First-principles data

Ba6SbB3S12 (space group P21/c) | PBE+D3 | volume per atom: 24.9 Å3/atom [lab value: volume 25.59 Å³/atom (293 K, diffraction)]
ZrSe3 (space group P21/m) | optB88-vdW | formation energy: -1.10 eV per atom
cubic SrF2 (space group Fm-3m) | HSE06+D3 | formation energy: -4.17 eV per atom [lab value: formation enthalpy -1216.3 kJ/mol (298 K)]
Cs$_{2}$CdGe$_{3}$S$_{8}$ (space group P2$_{1}$2$_{1}$2$_{1}$, no. 19) | PBEsol | volume per atom: 28.6 Å3/atom [lab value: volume 28.32 Å³/atom (293 K, diffraction)]
antifluorite sodium sulphide | r2SCAN+D3 | aggregate shear modulus: 20.3 GPa | aggregate Young's modulus: 50.6 GPa | aggregate Poisson's ratio: 0.243 | elastic stiffness constant C$_{11}$: 60.1 GPa | elastic stiffness constant C$_{12}$: 19.2 GPa | elastic stiffness constant C$_{13}$: 19.2 GPa [lab value: C11 81.4 GPa (antifluorite), C12 33.4 GPa (antifluorite)]
CaF2 (space group Fm-3m) | revPBE+D3 | TO phonon frequency at Γ: 233 cm⁻¹ [lab value: zone-centre TO phonon 272 cm⁻¹ (fluorite, 100 K)]
RbClO$_{3}$ (rubidium chlorate) (space group R3m, no. 160) | r2SCANh (remark: the highest polar mode's) | TO phonon frequency at Γ: 977 cm⁻¹
KBiSe$_{2}$ (space group R$\bar{3}$m, no. 166) | PBE | volume per atom: 31.4 Å3/atom [lab value: volume 30.22 Å³/atom (298 K, diffraction)]
ZrSi2 (space group Cmcm) | PBEsol | bulk elastic modulus: 136 GPa
CuN3 (space group I41/a) | optB86b-vdW | formation energy: 0.53 eV per atom [lab value: formation enthalpy 66.7 kcal/mol, or 0.723 eV/atom (298 K)]
stannite Cu2ZnGeSe4 (space group I-42m) | PBE | cell parameter a: 5.660 Å | c: 11.308 Å [lab value: a = 5.606 Å (reported as stannite, Cu/Zn disorder likely, X-ray diffraction)]
Eu (europium) (space group Im$\bar{3}$m, no. 229) | PBE+D3 | elastic stiffness constant C$_{33}$: 19.5 GPa | elastic stiffness constant C$_{44}$: 19.8 GPa | elastic stiffness constant C$_{66}$: 19.8 GPa
CsSbSe$_{2}$ (space group P2$_{1}$/c, no. 14) | HSE06 | cell parameter a: 7.966 Å | unit-cell parameter b: 10.376 Å | c: 7.423 Å | β angle: 101.76 deg
hcp zinc (space group P6$_{3}$/mmc, no. 194) | vdW-DF2 (remark: it relaxed far from the starting structure) | longitudinal sound velocity: 2.86 km s⁻¹ | S-wave velocity V$_{S}$: 1.56 km s⁻¹ | T$_{Debye}$: 163 K [lab value: longitudinal speed of sound 4.17 km/s (polycrystal, 293 K), transverse speed of sound 2400 m/s, Debye temperature 308 K (calorimetric)]
cubic thallium manganese chloride | PBE0 | cell parameter a: 5.048 Å [lab value: a = 5.025 Å (X-ray powder photographs)]
vacancy-ordered double perovskite cesium tellurium bromide | BEEF-vdW | volume per atom: 41.7 Å3/atom [lab value: volume 35.71 Å³/atom (diffraction)]
β-manganese(II) sulfide | vdW-DF3-opt2 (remark: in its own antiferromagnetic order) | net spin moment: 0.00 μ_B/atom
Cs$_{3}$Cu$_{2}$I$_{5}$ (space group Pnma, no. 62) | MS2 | formation energy: -1.03 eV per atom
hexagonal yttrium indium oxide (space group P6$_{3}$cm, no. 185) | PBE+D3 | optical permittivity ε$_{opt}$: 4.44
RbOs$_{2}$O$_{6}$ β-pyrochlore | AM05 | longitudinal sound velocity: 5.98 km s⁻¹ | S-wave velocity V$_{S}$: 3.49 km s⁻¹ | T$_{Debye}$: 472 K [lab value: Debye temperature 186 K (β-pyrochlore)]
NaInSe2 (space group R-3m) | r2SCAN0 | formation energy: -1.08 eV per atom
HoAu$_{2}$ (space group I4/mmm, no. 139) | BLYP | volume per atom: 22.4 Å3/atom [lab value: volume 20.15 Å³/atom (diffraction)]
C14 Laves phase TiCr$_{2}$ | RPBE | elastic stiffness constant C$_{33}$: 281 GPa | elastic stiffness constant C$_{44}$: 57.5 GPa | elastic stiffness constant C$_{66}$: 85.2 GPa
half-Heusler hafnium nickel tin (space group F$\bar{4}$3m, no. 216) | r2SCANh | bulk elastic modulus: 142 GPa